Ti11Rh4Zn9 [Cmmm]
functional: DFT (r2SCAN)
calculated electronic band gap: 0.00 eV

Li₂PbUSe₄ [P2/m]
functional: DFT (r2SCAN)
electron effective mass along [010]: 2.7 m0
electron mass parallel to the a-axis: 3.6 m0

monoclinic HoP₅O₁₄ [C2/c]
functional: hybrid DFT (HSE06)
remark: 4f levels left out
calculated smallest direct band-gap energy E_g,dir: 7.56 eV

CaH₂P₄O₁₂ [P2₁/c]
functional: DFT (r2SCAN)
volume: 12.9 Å³ per atom
lab value: volume 12.79 Å³/atom (diffraction)